Li2B2O4(OH)4 (P21/c): calculated and measured properties

Volume. In the lab it is 8.73 Å³/atom (diffraction). Calculations give 8.32 Å³/atom with r2SCAN+rVV10.

Density. In the lab it is 1.97 g/cm³ (measured density). Calculations give 2.09 g/cm³ with r2SCAN+rVV10.